Calculated properties

DFT (PBE) predicts that the (100) surface of In2GaTe3 [Immm] (8.7 Å film) has a mean NN distance of 2.924 Å, a film thickness t from the outermost nuclear positions of 7.254 Å and a shortest interatomic contact of 2.848 Å.
r²SCAN+D3(BJ) gives Cd substituting for In (6-fold site) in In2GaSeS3 [P3m1] (1 in 8) a substitution energy E_sub of -0.92 eV.
As measured, InP (phase not stated) has a band gap of 1.35 eV (direct, unstrained). optB88-vdW predicts that neutral V_P in tetragonal indium phosphide [I4̄m2] (under +2% of biaxial strain in the (001) plane, 32-atom cell) has a calculated widest band gap in the vicinity of the Fermi level of 0.691 eV and a calculated E_gap (HOMO-LUMO) of 0.000 eV.
RPBE predicts that Cd4HgTe5 [I-4] has a conduction-band effective mass of 0.05 m_0.
DFT (PBE) gives the (11-20) surface of AgCuBr2 [R3m] (8.4 Å film) an E_surf of 0.03 J m⁻².
r2SCAN meta-GGA gives hexagonal CaMg₉Co₂ [P6/mmm] (remark: doubtful: it includes the strain energy of another functional's geometry) a formation energy from the elements of 0.15 eV per atom.
DFT (PBEsol) predicts that trigonal CrFeTe₂ (101̄0) [P3̄m1] (13.9 Å film) has a mean NN distance of 2.576 Å, a film thickness t from the outermost nuclear positions of 12.68 Å and a shortest interatomic contact of 2.511 Å.
PET-MAD-S 1.6 (machine-learned potential) gives neutral V_La in tetragonal La₂BiO₂ [I4/mmm] (25-atom cell, from the pure elements) a formation energy of 6.30 eV.
HSE06 hybrid DFT predicts that Tl_Hg (next to 4 Se) in trigonal Hg₂Zn₄Se₅Te [P3m1] (16.7% Tl) has a calculated E_gap (HOMO-LUMO) of 0.134 eV, a net magnetic moment of the simulation cell (spin only) of 1 μB and a highest spin moment of any atom of 0.178 μB.
r2SCAN meta-GGA predicts that F_O in cubic cuprous oxide [Pn3̄m] (1 in 8) has a substitution energy E_sub of 1.34 eV.
DFT-LDA predicts that neutral V_C (site 2 of 2) in trigonal Nb₄CP₃ [P3m1] (48-atom cell) has a DOS near EF (about ±0.4 eV) of 0.514 states/eV per atom.
DFT-LDA gives Sn substituting for Al in Al2Cu [P-3m1] (1 in 18) (remark: doubtful: it includes the strain energy of another functional's geometry) a substitution energy E_sub of 0.70 eV.
DFT (PBEsol) gives neutral Ge_Mg in rhombohedral magnesium germanium nitride [R3m] (28-atom cell) a mean outward relaxation of the nearest neighbours around the defect of -0.125 Å and a maximum displacement of a host atom from its unrelaxed position of 0.153 Å.
r2SCAN meta-GGA predicts that the (100) surface of BiSbSe3 [Pnma] (11.6 Å film) (remark: doubtful: it includes the strain energy of another functional's geometry) has an E_surf of 0.09 J m⁻².
DFT (PBEsol) predicts that a (100) film of Ca3Hg2 (about 8 Å thick, with Tl for the outermost Hg) has a DOS near EF (about ±0.2 eV) of 0.977 states/eV per atom.
r²SCAN+D3(BJ) predicts that a neutral Zr-on-Hf antisite in Hf2ZrSe6 [C2/m] (27-atom cell) has a mean outward relaxation of the nearest neighbours around the defect of 0.019 Å and a maximum displacement of a host atom from its unrelaxed position of 0.020 Å.
r²SCAN+rVV10 predicts that N_O (site 2 of 4) in orthorhombic CdSn₅O₆ [Pmm2] (16.7% N) has a DOS near EF (about ±0.4 eV) of 0.130 states/eV per atom.
DFT (PBEsol) gives N substituting for O (site 2 of 6) in HfZr3O8 [Amm2] (12.5% N) a calculated widest band gap in the vicinity of the Fermi level of 1.736 eV and a calculated E_gap (HOMO-LUMO) of 0.446 eV.
HSE06@PBE gives a sheet of In2SeS [Cm] (2 layers) a calculated energy band gap of 1.90 eV.
r2SCAN meta-GGA predicts that tetragonal PtNiSi₂ [P4mm] has a unit-cell edge length a of 3.289 Å and a unit-cell parameter c of 4.832 Å.
HSEsol gives a neutral Zn vacancy in Mg3Zn2O5 [C2/m] (30-atom cell) a calculated widest band gap in the vicinity of the Fermi level of 3.550 eV, a calculated E_gap (HOMO-LUMO) of 0.313 eV, a net magnetic moment of the simulation cell (spin only) of 2 μB and a highest spin moment of any atom of 0.404 μB.
r2SCAN meta-GGA predicts that Fe substituting for Ni (next to 8 Al) in MnNi3Al2 [P4/mmm] (1 in 12) has a substitution energy E_sub of 0.84 eV.
Experiment gives CuInSe2 (I-42d) a volume of 24.30 Å³/atom (293 K, diffraction). PET-OMat-S (machine-learned potential) gives α-copper indium diselenide an atomic volume of 25.4 Å3/atom.
DFT (PBE) predicts that a freestanding sheet of In₂AlGaSe₄ (remark: doubtful) has an electron affinity χ of 4.30 eV.